First-principles data

## MgN$_{2}$V (P6$_{3}$/mmc, #194)
DFT-HSE06 results
maximum site-projected spin moment: 1.062 μB

## CrGaIrRu (R3m, #160), -2% uniaxial strain parallel to [1$\bar{1}$00]
HSEsol results
remark: doubtful: the result may have an error that comes from the set-up or the analysis
maximum site-projected spin moment: 2.611 μB

## cubic perovskite F$_{3}$NiTl (Pm$\bar{3}$m, #221)
Hartree-Fock results
maximum site-projected spin moment: 1.919 μB

## CoCu$_{4}$S$_{7}$Sn$_{2}$ (C2, #5)
PBEsol+SOC results
remark: not the ground state
maximum site-projected spin moment: 2.106 μB
magnitude of the largest atomic orbital magnetic moment: 0.151 μB

## AmO$_{2}$ (P4$_{2}$/mnm, #136)
PBEsol+SOC results
maximum site-projected spin moment: 4.825 μB
magnitude of the largest atomic orbital magnetic moment: 1.222 μB
E − E$_{fluorite}$: 126.7 meV per atom

## Cs$_{2}$F$_{5}$Mn (P4/mmm, #123)
DFT-HSE06 results
remark: not the ground state
maximum site-projected spin moment: 3.768 μB

## Fe$_{2}$Pd$_{2}$Pt$_{3}$ (C2/m, #12), ferromagnetic alignment
AM05 results
maximum site-projected spin moment: 2.962 μB

## BaIrO$_{6}$Ta (P312, #149)
DFT-HSE06 results
maximum site-projected spin moment: 1.282 μB

## Ba$_{2}$LaO$_{6}$Ru (R$\bar{3}$, #148)
vdW-DF2 results
maximum site-projected spin moment: 1.907 μB
measured: Ba2LaO6Ru (P-1): ordered moment = 1.96 μB (powder, for Ru, neutron diffraction)

## CdCoF$_{6}$K (Imma, #74)
PBE+U results
maximum site-projected spin moment: 3.240 μB

## monoclinic Co$_{2}$Na$_{2}$O$_{6}$Te
OFR2 results
maximum site-projected spin moment: 2.569 μB
measured: ordered moment = 1.83 μB (for Co, 1.6 K, neutron powder diffraction)

## CsS$_{2}$Tm (R$\bar{3}$m, #166)
DFT-r2SCAN results
maximum site-projected spin moment: 1.841 μB

## AuMo$_{2}$Se$_{4}$ (Fd$\bar{3}$m, #227), using the Cr$_{2}$AuSe$_{4}$ cell parameters
HSE03 results
maximum site-projected spin moment: 2.371 μB

## Fe$_{2}$Mg$_{4}$Rh$_{8}$TaZr (I4/mmm, #139)
DFT (LDA) results
maximum site-projected spin moment: 3.126 μB

## CuIrO$_{4}$ (Cmmm, #65)
HISS results
maximum site-projected spin moment: 1.139 μB

## Ag$_{2}$CoS$_{4}$Sn (I$\bar{4}$, #82), -0.5% (001) biaxial strain
HSEsol results
maximum site-projected spin moment: 2.504 μB

## Br$_{2}$Ca$_{3}$Fe$_{2}$O$_{5}$ (I4/mmm, #139), -1.5% (001) biaxial strain
r2SCAN+D3(BJ) results
remark: doubtful: the k-mesh, or the interpolation on it, may be too coarse
maximum site-projected spin moment: 3.714 μB

## FeK$_{2}$O$_{4}$ (Cmcm, #63)
mBJ results
maximum site-projected spin moment: 0.936 μB

## C12H10CuN12 (P-1), -1.5% biaxial strain in the (001) plane
r2SCAN+D4 results
maximum site-projected spin moment: 0.678 μB

## C8H28F6N2O4V2 (P-1), at 0.5 GPa
HSE06+D3(BJ) results
maximum site-projected spin moment: 1.049 μB

## BaCoCuLuO$_{5}$ (P4mm, #99)
DFT-HSE06 results
maximum site-projected spin moment: 3.073 μB

## HCoOCl (P63mc), spins up-down-up-down
DFT-r2SCAN results
maximum site-projected spin moment: 2.564 μB
E − E(parallel-spin start): 2.694 meV per Co atom

## MnO$_{3}$Ti-II
DFT-PBEsol results
maximum site-projected spin moment: 4.067 μB
measured: ordered moment = 3.9 μB (for Mn, at 2 K, by neutron diffraction)

## Br$_{2}$Cl$_{2}$CrRb$_{2}$ (I4/mmm, #139), moments aligned ferromagnetically
DFT-HSE06 results
maximum site-projected spin moment: 3.702 μB

## AuBiEu (P6$_{3}$/mmc, #194)
DFT-PBEsol results
maximum site-projected spin moment: 6.589 μB

## AlFeLa$_{2}$O$_{6}$ (C2/m, #12)
mBJ results
maximum site-projected spin moment: 4.124 μB

## CoGaLuO$_{4}$ (Cm, #8), at 3 GPa
r2SCAN+rVV10 results
maximum site-projected spin moment: 2.504 μB

## CoMn$_{2}$Pt (I$\bar{4}$m2, #119)
HSE12 results
maximum site-projected spin moment: 4.285 μB

## TiV3C2N2 (P-6m2)
DFT-HSE06 results
maximum site-projected spin moment: 1.070 μB

## MnSnSr (P4/nmm, #129), at 1.5 GPa
DFT-r2SCAN results
maximum site-projected spin moment: 4.113 μB

## Cl$_{6}$CsNiRh (P$\bar{3}$1m, #162), +1.5% shear deformation between [11$\bar{2}$0] and [1$\bar{1}$00]
DFT-r2SCAN results
maximum site-projected spin moment: 1.432 μB

## Fe3GaCd2 (P4/mmm), on the lattice of Fe3GaAl2
DFT-PBEsol results
maximum site-projected spin moment: 1.908 μB
m$_{L}$ (most magnetic element): 0.052 μB